{"compound": "SnCr3", "space_group": "Pm-3n", "method": "HSE", "N(E) within ~0.2 eV of E_F [states/eV per atom]": 0.586, "Hill shear modulus [GPa]": 95.08, "E_Hill [GPa]": 250.8, "C11 [GPa]": 369.7, "C12 [GPa]": 160.9, "C44 [GPa]": 89.34}
{"compound": "SiSb4Te7", "space_group": "P-3m1", "system": "-2.4% biaxial strain parallel to (0001)", "method": "r²SCAN+rVV10", "E_strain [meV atom⁻¹]": 9.773, "mean in-plane normal stress in the tension-positive convention [GPa]": -2.124}
{"compound": "Sn2Cr", "space_group": "P6222", "system": "+1.5% biaxial strain in (0001), no Poisson relaxation", "method": "optB88-vdW", "total magnetic moment per atom [Bohr magnetons per atom]": 0.84}
{"compound": "Pb5SrTe6", "space_group": "C2/m", "system": "in the SrCa5Te6 lattice", "method": "GGA-PBEsol", "hole eff. mass (directional harmonic avg.) [mₑ]": 0.162}
{"compound": "chalcopyrite MgGeAs2", "method": "mBEEF", "average volume per atom [A^3/atom]": 24.7}
{"compound": "WSc6O12", "space_group": "R-3", "system": "+1.2% biaxial strain parallel to (0001)", "method": "HSE", "average volume per atom [A^3/atom]": 11.6, "experiment": "unstrained WSc6O12 (R-3): volume = 11.64 Å³/atom (diffraction)"}
{"compound": "Ba5Se2S2Te", "space_group": "Immm", "method": "r²SCAN", "average volume per atom [A^3/atom]": 36.7}
{"compound": "GaNiCr4C2", "space_group": "P-6m2", "method": "MN12-L", "power reflection coefficient at 589 nm [%]": 59.59, "real part of the complex refractive index at 589 nm": 3.472, "imaginary part of the refractive index at 589 nm": 3.791, "real part of the complex refractive index at 193 nm": 2.119, "imaginary part of the refractive index at 193 nm": 2.873}
{"compound": "Ti2Fe2Ir2SnAl", "space_group": "P-4m2", "system": "-2% uniaxial strain along [110]", "method": "GGA-PBEsol", "N(E) within ~0.2 eV of E_F [states/eV per atom]": 0.339, "spin polarization near E_F [%]": 56.78, "maximum site-projected spin moment [μB]": 0.575, "E_strain [meV atom⁻¹]": 3.509, "applied uniaxial stress (σ > 0 for tension) [GPa]": -4.633}
{"compound": "PtRu3", "space_group": "I4/mmm", "method": "GGA-PBEsol", "average volume per atom [A^3/atom]": 13.7}
{"compound": "Zr2SiGeO8", "space_group": "Pmma", "method": "r²SCAN", "effective mass of electrons [mₑ]": 0.52}
{"compound": "Ag3Ti2", "space_group": "I4/mmm", "method": "HSE", "lowest optical phonon frequency at Γ (imaginary shown as negative) [cm-1]": 96.34}
{"compound": "IrTiO3", "space_group": "R-3m", "method": "GGA-PBEsol", "remark": "without LO-TO splitting", "top zone-centre optical mode [cm-1]": 795}
{"compound": "In5B2P5As2", "space_group": "Imm2", "method": "HSE", "calculated smallest valence-to-conduction band gap at the same k-point [eV]": 0.581}
{"compound": "BaSeCl", "space_group": "Immm", "method": "PET-MAD-S 1.6 (machine-learned potential)", "remark": "doubtful: the cell is unstable against strain in DFT", "bulk modulus K [GPa]": 27}
{"compound": "SnZn3Se2Te2", "space_group": "P4/mmm", "method": "r²SCAN", "heat of formation [eV per atom]": -0.27}